- cubic aluminium phosphide, -1.5% [110] uniaxial strain: LDA frequency of the lowest Γ-point optical mode (negative values denote imaginary frequencies) 445.7 cm^-1
- tetragonal AlLa2MnO6 [#123]: PW91 (remark: doubtful) net magnetic moment μ 0.35 μ_B/atom
- rhombohedral Co2FePd4 [#166]: EAM (force field) (remark: without LO-TO splitting) highest optical phonon frequency at Γ 251 cm^-1
- orthorhombic TiV [#59]: PBE average DOS within approximately ±0.2 eV of the Fermi level 1.366 states/eV per atom
- orthorhombic AsNb2O10Ta [#38]: PET-OMat-S+D3(BJ) (machine-learned potential) (remark: without LO-TO splitting) highest optical phonon frequency at Γ 974 cm^-1
- trigonal ordered In0.25Ga0.75N [#156]: PBE lattice constant a 3.305 Å, cell length c 10.83 Å, density ρ 6.156 g/cm^3, ⟨dNN⟩ 1.986 Å, shortest N nearest-neighbour distance 1.946 Å, longest N–neighbour distance in the first coordination sphere 2.198 Å
- trigonal ordered AlTe0.25Se0.25S0.5 [#156]: LDA frequency of the lowest Γ-point optical mode (negative values denote imaginary frequencies) 23.67 cm^-1
- Ta4NbC5 [R-3m], -1.5% biaxial strain in the (0001) plane: PET-MAD-S 1.6 (machine-learned potential) E_strain 5.572 meV/atom, mean biaxial stress (tension positive) -5.461 GPa
- monoclinic ordered NiGe0.25Si0.75 [#6]: PBE cell volume per atom 12.6 Å^3/atom
- monoclinic B8CrFe [#10], -1.5% [100] uniaxial strain: MACE-MPA-0 (machine-learned potential) cell volume per atom 7.2 Å^3/atom
- triclinic HfMoPt8 [#2], +2.4% [001] uniaxial strain: PBEsol cell volume per atom 15.5 Å^3/atom
- Ge3Hf3N8 [P-6]: LDA effective mass of electrons 0.32 m₀
- monoclinic Ga3O6Sc [#8], +3% (001) biaxial strain: r2SCAN (remark: doubtful) hole effective mass (harmonic mean over directions) 2.588 m₀
- hexagonal ordered W0.5Mo0.5Se2 [#187]: GLLB-SC hole effective mass (harmonic mean over directions) 0.928 m₀
- Mo [Im-3m]: SCAN cell volume per atom 15.5 Å^3/atom [measured: volume = 15.57 Å³/atom (diffraction)]
- orthorhombic MgPbS2 [#59]: PBEsol formation energy per atom -0.95 eV/atom
- tetragonal BaHf2O6Pb [#123], applied [100]–[001] shear of +3.6%: r2SCAN (remark: doubtful) hole effective mass (harmonic mean over directions) 1.515 m₀
- monoclinic ordered TiSi0.625Ge0.375 [#8], P = 8 GPa: PBE average DOS within approximately ±0.4 eV of the Fermi level 0.554 states/eV per atom
- orthorhombic CMg2Na2Te [#25]: r2SCAN (remark: doubtful: it includes the strain energy of another functional's geometry) formation energy per atom -0.05 eV/atom
- LaYNb2O8 [I-4]: RPBE (remark: doubtful) hole effective mass (harmonic mean over directions) 2.233 m₀
- monoclinic GeO8Ti3 [#8], -3% (100) biaxial strain: PET-OMat-S+D3(BJ) (machine-learned potential) E_strain 17.27 meV/atom, mean biaxial stress (tension positive) -7.962 GPa
- zinc-blende gallium(III) phosphide [#216]: PBE0 calculated E_gap 3.01 eV [measured: band gap = 2.34 eV (zinc blende, 10 K)]
- CuAu-ordered In0.5Ga0.5Sb [#115], -2% (001) biaxial strain: PET-OMAD-S+D3(BJ) (machine-learned potential) cell volume per atom 29.8 Å^3/atom
- orthorhombic GeO6Ti2 [#21], lattice parameters set to GeHf2O6 values: PBE+U effective mass of electrons 1.43 m₀
- monoclinic BN2Sc [#8], lattice parameters set to AlBN2 values: r2SCAN calculated E_gap 0.00 eV
- tetragonal O2SnZn [#129]: HSE06@PBE calculated E_gap 1.91 eV
- tetragonal O2PbSnTe [#107]: PBEsol lattice constant a 3.778 Å, cell length c 13.49 Å, density ρ 8.377 g/cm^3, ⟨dNN⟩ 2.421 Å
- Fe3O4 [Fd-3m]: TPSS (remark: not the ground state) net magnetic moment μ 0.86 μ_B/atom [measured: saturation moment per atom = 0.586 μB (magnetite, 0 K)]
- α-trilithium nitride, +0.5% (0001) biaxial strain: SevenNet-l3i5+D3(BJ) (machine-learned potential) cell volume per atom 10.7 Å^3/atom [measured: unstrained Li3N (P6/mmm): volume = 11.36 Å³/atom (diffraction)]
- orthorhombic AgCl5Na4 [#71], -1.5% [010] uniaxial strain: PBE (remark: doubtful) hole effective mass (harmonic mean over directions) 1.570 m₀
- trigonal GeO8Si2Zr [#156]: MACE-MPA-0 (machine-learned potential) cell volume per atom 21.2 Å^3/atom
- rhombohedral CdO6Sn2Sr [#146]: MACE-MPA-0 (machine-learned potential) (remark: without LO-TO splitting) highest optical phonon frequency at Γ 584 cm^-1